Q: What does PBEsol give for MoRu [P-6m2] (biaxial ε∥ = -1.2%, (0001) plane)?
A: The density of states within about 0.2 eV of the Fermi energy is 0.834 states/eV per atom, the Fermi velocity averaged over the Fermi surface is 5.448 10⁵ m/s, the ΔE vs. the undeformed cell is 8.197 meV per atom and the average in-plane stress (tensile positive) is -8.143 GPa.

Task: estimate the PBEsol result for B19 WIr [Pmma] (+1.12% shear, axes [001] and [010]).
Answer: density of states within about 0.2 eV of the Fermi energy 0.611 states/eV per atom, Fermi velocity averaged over the Fermi surface 5.815 10⁵ m/s, ΔE vs. the undeformed cell 1.000 meV per atom and shear stress σs 1.923 GPa

Task: estimate the PBEsol result for Cs2PNO6 [Pm] (under biaxial strain of +2% in the (100) plane, other dimensions fixed).
Answer: ΔE vs. the undeformed cell 1.026 meV per atom and average in-plane stress (tensile positive) 0.456 GPa

Q: What does LAK give for a free-standing 2D crystal of GeBiSbS4 (biaxial strain ε∥ = +0.8%) (remark: doubtful)?
A: The ionization potential (IP) is 6.15 eV.

Task: estimate the r2SCAN+D4 result for ordered In0.5Ga0.5S0.25Se0.75 [P3m1] (uniaxial [1-100] strain of +1%).
Answer: ΔE vs. the undeformed cell 0.605 meV per atom and uniaxial stress (tension positive) 0.735 GPa

Experimentally, HgSO4 (Pmn21) has a formation enthalpy of -707.4 kJ/mol (powder, standard thermochemical table).
Q: What does WC give for mercury(II) sulfate [F-43m]?
A: The formation enthalpy is -0.76 eV per atom.

Task: estimate the PBEsol result for In3As2Sb [P3m1].
Answer: formation enthalpy -0.13 eV per atom

Task: estimate the optB88-vdW result for a free-standing 2D crystal of ZrSnS2Se2 (remark: doubtful).
Answer: vacuum work function 6.07 eV

Experiment gives PtHg4 (Im-3m) a formation enthalpy of -82 kJ/mol (quoted).
Q: What does PBEsol give for PtHg4 [Im-3m]?
A: The formation enthalpy is -0.14 eV per atom.

Task: estimate the r²SCAN result for La2Si2O7 [P21/m] (+0.5% biaxial strain in the (001) plane).
Answer: static εr 10.9

In the lab, NiSi (Pnma) shows a volume of 12.10 Å³/atom (diffraction).
Q: What does PET-OMat-S (machine-learned potential) give for ε-FeSi-type nickel monosilicide?
A: The volume per atom is 11.4 Å^3/atom.

Task: estimate the PBE result for Ge3Si7 [Cm] (-1.2% uniaxial strain along [100]).
Answer: unit cell dimension a 20.16 Å, length of lattice vector b 3.934 Å, unit cell dimension c 5.567 Å, calculated density 3.236 g/cm^3, average nearest-neighbor distance ⟨dNN⟩ 2.378 Å and d_min(Si–first shell) 2.354 Å

As measured, SnSe (Pnma) has a longitudinal speed of sound of 2730 m/s (ultrasonic pulse echo) and a transverse speed of sound of 1250 m/s (ultrasonic pulse echo). As measured, SnSe (orthorhombic distorted rock salt, Pnma) has a Debye temperature of 188 K (300 K).
Task: estimate the PET-OMat-S (machine-learned potential) result for rock-salt SnSe [Fm-3m].
Answer: polycrystalline longitudinal sound velocity 3.595 km/s, speed of sound (shear waves, polycrystal) 1.952 km/s and Debye temperature derived from elastic moduli 214.1 K

Q: What does PBE give for BaSc2HfO6 [P4/mmm]?
A: The calculated density is 6.354 g/cm^3, the average nearest-neighbor distance ⟨dNN⟩ is 2.150 Å, the unit cell dimension a is 3.999 Å, the unit cell dimension c is 8.200 Å and the mean distance d_avg of the 6 nearest atoms from the Sc site is 2.038 Å.

Task: estimate the PET-MAD-S 1.6 (machine-learned potential) result for tungsten(VI) sulfide [P6/mmm].
Answer: volume per atom 27.1 Å^3/atom

Q: What does PBE+D3(BJ) give for LiBeP [P4/nmm]?
A: The bulk modulus B is 71 GPa.

Q: What does PBEsol give for BeZn3Te4 [P3m1]?
A: The formation enthalpy is -0.36 eV per atom.

Task: estimate the HSE06@PBE result for LiBi2NbO6 [Pm].
Answer: calculated lowest direct band-gap energy E_dir 3.861 eV

Task: estimate the optB88-vdW result for ordered GeS0.5Se0.5 [R-3m].
Answer: stiffness matrix element C44 59.30 GPa, Poisson's ratio νH in the Hill approximation 0.201, polycrystalline longitudinal sound velocity 4.907 km/s, speed of sound (shear waves, polycrystal) 3.002 km/s and Debye temperature derived from elastic moduli 350.3 K

Task: estimate the PBE result for PdAu [R-3m] (+1% biaxial strain in the (0001) plane).
Answer: Fermi velocity averaged over the Fermi surface 4.919 10⁵ m/s

Q: What does PBEsol give for LuTbFe4 [F-43m]?
A: The volume per atom is 14.5 Å^3/atom.

Task: estimate the PBE0@PBE result for ordered Hf0.75Zr0.25O2 [P-4m2] (biaxial ε∥ = -1.6%, (100) plane).
Answer: calculated energy band gap 6.95 eV

Task: estimate the LDA (VWN) result for ordered MoSe1.5Te0.5 [P3m1] (biaxial ε∥ = +1.5%, (0001) plane) (remark: doubtful).
Answer: conduction-band effective mass 0.57 m_0

Task: estimate the PBEsol result for InAlS3 [P63/mmc].
Answer: volume per atom 20.6 Å^3/atom